{"compound": "trigonal Hf2GaInN2Cl2", "space_group": "P-3, no. 147", "method": "r2SCAN meta-GGA", "volume [Å³/atom]": 19.6}
{"compound": "α-GaAgO2", "method": "r2SCAN meta-GGA", "bulk modulus [GPa]": 160, "experiment": "bulk modulus 169 GPa (3-layer polytype, powder, synchrotron XRD to 9.7 GPa)"}
{"compound": "orthorhombic Ga2Ba3Ge4", "space_group": "Cmcm, no. 63", "method": "r2SCAN meta-GGA", "bulk modulus [GPa]": 46}
{"compound": "orthorhombic Ga2Li", "space_group": "Imma, no. 74", "method": "r2SCAN meta-GGA", "width of the hyperbolic range of photon energy [eV]": 0.00, "chroma C*": 3, "lightness L*": 81, "redness a*": 1, "yellowness b*": -3, "least plasma energy over polarisations [eV]": 5.25}
{"compound": "tetragonal ZnAg2GeTe4", "space_group": "I-4, no. 82", "method": "r2SCAN+rVV10", "net moment [μB/atom]": 0.00}
{"compound": "rhombohedral FeBeSiO4", "space_group": "R-3, no. 148", "method": "r2SCAN+U", "net moment [μB/atom]": 0.00}
{"compound": "monoclinic Sn3Th10O26(010)", "space_group": "P2/c, no. 13", "method": "r2SCAN meta-GGA", "ionization energy [eV]": 7.03}
{"compound": "orthorhombic IrRhCa", "space_group": "Imma, no. 74", "method": "r2SCAN meta-GGA", "volume [Å³/atom]": 17.7}